Computed values

* H2CdO2 (P-3m1), -2.4% biaxial strain in the (0001) plane, other dimensions held: PBE+D3(BJ) (remark: without LO-TO splitting) highest zone-center phonon frequency 3684 cm⁻¹ [observed: unstrained H2CdO2 (P-3m1): highest zone-centre phonon = 3607 cm⁻¹ (powder, infrared absorption)]
* tetragonal strontium disilicide: PET-OMat-S (machine-learned potential) bulk modulus 55 GPa [observed: SrSi2 (SrSi2 type, P4332): bulk modulus = 50.3 GPa]